Calculated properties

formula  symmetry  case  theory  result  experiment
tetragonal CoCu$_2$O$_2$S$_2$Sr$_2$  I4/mmm  -  GGA-PBEsol  DOS near E$_F$ (about ±0.4 eV) 0.384 states/eV per atom; spin polarisation near the Fermi level -64.66 %; largest local spin magnetic moment μ$_{spin}$ 1.741 Bohr magnetons  ordered moment = 3.8 μB (for Co, 5 K, powder neutron diffraction)
Ta2MnFe  P4/mmm  -  PBEsol+DMFT  largest persistent d-electron local moment in the paramagnet 0.730 Bohr magnetons; largest unscreened (instantaneous) d-shell local moment 1.815 Bohr magnetons  -
tetragonal AgSnY$_2$  P4/mmm  Li$_\text{Ag}$, 1 in 8  r²SCAN+rVV10  substitution energy 0.14 eV  -
monoclinic AsBi$_5$Y$_6$  C2/m  -  SevenNet-l3i5 (machine-learned potential)  atomic volume 30.7 Å3/atom  -